Calculated properties

Bi3SbS6, 2D sheet by PBEsol+D3(BJ) → ΔEf -0.38 eV atom⁻¹
CuSbOS [R3m], 2 GPa by PBE → volume change -2.929 %
Pb8S2Se5Te [Pm] by HSE06@PBE → calculated Eg (direct) 0.569 eV
CdBrI, 2D sheet, ε_biax = +0.8% in plane by PET-OMat-S (machine-learned potential) → minimum optical phonon frequency ω_min at the Γ point (imaginary modes negative) 55.31 cm⁻¹
Al2PAs [P213] by PET-OMAD-S (machine-learned potential) → minimum optical phonon frequency ω_min at the Γ point (imaginary modes negative) 84.44 cm⁻¹
TaSbO5 [P2/m] by PBEsol → average nearest-neighbor distance at the 6-coordinate Sb site 1.979 Å
Ni2Al5 [R-3m], -0.8% biaxial strain in the (0001) plane by PET-OMat-S (machine-learned potential) → strain-induced change in total energy 1.249 meV atom⁻¹, half-trace of the in-plane stress tensor (compression negative) -1.753 GPa
InBN2 [R3m] by PET-OMAD-S (machine-learned potential) (remark: without LO-TO splitting) → highest optical phonon frequency at Γ 1143 cm⁻¹
K4Sb3Br3 [Cm] by PBEsol → average DOS within approximately ±0.2 eV of the Fermi level 0.365 states/eV per atom
vacancy-ordered double perovskite Cs2PtI6, biaxially strained by +2.4% in the (111) plane by PBEsol → calculated electronic band gap 0.44 eV; vs measured: unstrained Cs2PtI6 (Fm-3m): band gap = 1.3 eV (powder, experimental gap)
Ti4V3MoN4 [Pmm2], biaxially strained by +3% in the (010) plane by PET-MAD-S 1.6 (machine-learned potential) → strain-induced change in total energy 28.68 meV atom⁻¹, half-trace of the in-plane stress tensor (compression negative) 12.38 GPa
Rb2CoSe2O6 [C2/m] by r²SCAN → calculated band gap on the k-point mesh, which may exceed the true gap (0 if below 0.1 eV) 1.82 eV